DFT results

Compound & Symmetry & experimental value & Functional & Volume [A^3/atom] \\
\hline
Cs2Se3S2 & Cmc21, no. 36 & - & r²SCAN+rVV10 & 31.7 \\
HgTl2GeS4 & I-42m, no. 121 & - & r²SCAN+rVV10 & 24.6 \\
InGa3O6 & Cm & - & r²SCAN+rVV10 & 11.3 \\
FeWTa2 & Fm-3m, no. 225 & - & r²SCAN & 15.6 \\
CuBa2SbF2 & P63/mmc, no. 194 & - & r²SCAN & 24.6 \\
Nb3Os & P4/mmm & Nb3Os (Pm-3n): volume 16.79 Å³/atom (diffraction) & r²SCAN & 16.8 \\
LaIr3Ga2 & Cmmm & - & r²SCAN & 17.8 \\
ZnPtLu & Pnma, no. 62 & - & GGA-PBEsol & 18.1 \\
CsCl-type PdCa & Pm-3m, no. 221 & - & GGA-PBE & 22.1 \\
CaAs & P-62m & volume 26.39 Å³/atom (diffraction) & r²SCAN+rVV10 & 26.0 \\
Rb2SrTe2O6 & P-3, no. 147 & - & r²SCAN & 24.5 \\
BiTlCl4 & P2/c, no. 13 & - & r²SCAN+rVV10 & 31.0 \\